First-principles data

Formula	Symmetry	Case	Method	Remark	Result	observed
PtSSe	-	sheet	PBE	-	computed lowest direct band-gap energy E_dir 1.653 eV	-
MgZn5O6	#146	-	LAK	-	computed lowest direct band-gap energy E_dir 1.883 eV	-
Ge2ZrSnO6	#160	+1% (10-10) biaxial strain	LAK	-	total energy per atom referenced to zero strain 1.326 meV atom⁻¹; mean in-plane stress σ∥ (positive = tensile) 1.776 GPa	-
LiCoF4	#14	-	revPBE	-	magnetic moment per atom 0.0 Bohr magnetons per atom	-
potassium zinc fluoride fluoroperovskite	-	ε = -2.4% along [001], all other strain components zero	PBE	-	average nearest-neighbor distance 2.208 angstrom; smallest first-neighbour distance of fluorine 2.014 angstrom; longest center-to-vertex distance in the F coordination polyhedron 2.064 angstrom	-
La2Mn2O3Se2	#139	-3% strain applied along the [100] axis	r2SCAN	-	c lattice constant 19.39 angstrom; mass density 6.147 g/cm^3; average nearest-neighbor distance 2.333 angstrom; smallest first-neighbour distance of manganese 1.993 angstrom; longest center-to-vertex distance in the Mn coordination polyhedron 2.075 angstrom; average Poisson strain 1.100 %	unstrained La2Mn2O3Se2 (I4/mmm): a = 4.129, c = 18.781 Å (powder, 12 K, combined X-ray/neutron Rietveld refinement)
TaTi3Si4	#47	+2% strain applied along the [001] axis	PBEsol	-	a-axis length 3.520 angstrom; cell length b 4.285 angstrom; c lattice constant 7.708 angstrom; mass density 6.240 g/cm^3; average nearest-neighbor distance 2.602 angstrom; smallest first-neighbour distance of silicon 2.584 angstrom	-
2H-CuAlO2	P63/mmc	-	HSE06	-	computed lowest direct band-gap energy E_dir 4.059 eV	-
Li4MoO4	I4/m	-	PET-OMat-S (machine-learned potential)	without LO-TO splitting	highest Γ-point phonon frequency 716 cm^-1	-
ordered AlP0.25As0.75	#8	-	AM05	doubtful	effective mass of electrons 0.32 m0	-
ordered Hg0.25Zn0.75Te	#156	-	Stillinger-Weber (force field)	-	elastic constant C44 15.73 GPa; νH 0.334; isotropic aggregate VP 3.417 km s⁻¹; S-wave velocity of the polycrystalline material 1.707 km s⁻¹; θD from the mean sound velocity 184.3 K	-
SnSi5C4Ge2	Cm	-	r2SCAN	-	smallest first-neighbour distance of silicon 1.858 angstrom; longest center-to-vertex distance in the Si coordination polyhedron 2.269 angstrom	-